First-principles data

rev-vdW-DF2 predicts that rhombohedral BiGaSe2Te (R3m) has a volume of 28 Å³ per atom.

PET-OMAD-S (machine-learned potential) predicts that tetragonal Cs2AuTlI6 (P4/mmm) (under 2 GPa) has a volume of 38 Å³ per atom.

PET-OMat-S (machine-learned potential) gives monoclinic Pt3CoGe2Si2 (Pm) a volume of 15 Å³ per atom.

PBE+D3(BJ) gives tetragonal RbMg2AsSe (I-4m2) ((001) biaxial strain, ε = -1.5%) a volume of 31 Å³ per atom.

MACE-MPA-0 (machine-learned potential) predicts that rhombohedral SnSi4Ge5 (R3m) has a volume of 23 Å³ per atom.

EAM (force field) predicts that cubic W3Re (Pm-3n) ((001) biaxial strain, ε = -3%) has a volume of 15 Å³ per atom.

PBEsol gives monoclinic AsSbSTe2 (Pm) a volume of 28 Å³ per atom.

EAM (force field) gives FePtNi6 (P4/mmm) (+2% uniaxial strain along [100]) a volume of 11 Å³ per atom.

PBEsol predicts that Cu (Fm-3m) (+3% uniaxial strain along [111]) has a volume of 11 Å³ per atom. In experiments on unstrained Cu (Fm-3m), the volume is 11.50 Å³/atom (diffraction).

LDA predicts that rhombohedral AlInO3 (R3c) has a volume of 10 Å³ per atom.

PBE+D3(BJ) gives orthorhombic Mo3ReS8 (Pmm2) a volume of 17 Å³ per atom.

r2SCAN gives tetragonal RuIn3 (P4_2/mnm) (+3% uniaxial strain parallel to [001]) a volume of 23 Å³ per atom.

SevenNet-0 (machine-learned potential) gives orthorhombic TiWCoAl3 (Amm2) (remark: doubtful: it relaxed to a cell whose proportions differ from the given one's by over 8%) a volume of 14 Å³ per atom.

MACE-MPA-0 (machine-learned potential) predicts that B1 sodium fluoride ((001) biaxial strain, ε = -1%) has a volume of 13 Å³ per atom. In experiments on unstrained NaF (Fm-3m), the volume is 12.49 Å³/atom (341 K, diffraction).

RPBE predicts that tetragonal InScN2 (P4/mmm) has a volume of 13 Å³ per atom.

PBEsol gives orthorhombic Fe3Co5 (Amm2) a volume of 11 Å³ per atom.

r2SCAN gives La2O3 (P-4m2) a volume of 19 Å³ per atom. When La2O3 (Ia-3) is measured, the volume is 18.62 Å³/atom (diffraction).

LAK gives monoclinic HfTiNb2N4 (P2/m) a volume of 11 Å³ per atom.

PBEsol predicts that HfW2N3 (P-3m1) has a volume of 10 Å³ per atom.

MACE-MPA-0 (machine-learned potential) predicts that monoclinic MnVO4 (P2_1/c) ((010) biaxial strain, ε = +1.6%) has a volume of 11 Å³ per atom.

PBEsol gives Rb2SeBr6 (Fm-3m) a volume of 32 Å³ per atom.

PBE predicts that cubic MgTb4Ni (F-43m) has a volume of 26 Å³ per atom.

MACE-MPA-0 (machine-learned potential) predicts that monoclinic yttrium niobate (P2_1/c) ((001) biaxial strain, ε = -1.2%) has a volume of 13 Å³ per atom. In the lab, unstrained YNbO4 (C2/c) shows a volume of 12.22 Å³/atom (diffraction).

LDA gives hexagonal-diamond Ge (P63/mmc) a volume of 22 Å³ per atom. When Ge (Fd-3m) is measured, the volume is 22.63 Å³/atom (298 K, diffraction).

PBE predicts that Hg4SeTe3 (P-43m) (-3.6% uniaxial strain along [111]) has a volume of 35 Å³ per atom.

EAM (force field) gives orthorhombic W2Ta (Fmmm) a volume of 16 Å³ per atom.

rev-vdW-DF2 predicts that trigonal Mg3H4O5 (P-3m1) (+1% uniaxial strain parallel to [1-100]) has a volume of 8 Å³ per atom.

PBEsol gives ZrMn6Al3As3 (P-6m2) (+1.5% biaxial strain in the (0001) plane) a volume of 14 Å³ per atom.

PBEsol gives hexagonal InBiS2 (P-6m2) a volume of 28 Å³ per atom.

PBEsol predicts that rhombohedral Li4Fe3CoO8 (R-3m) (-1% uniaxial strain parallel to [0001]) has a volume of 9 Å³ per atom.

BLYP predicts that WMoO6 (P4mm) has a volume of 15 Å³ per atom.

PBEsol predicts that tetragonal MnCo7 (P4/mmm) ((001) biaxial strain, ε = +1%) has a volume of 11 Å³ per atom.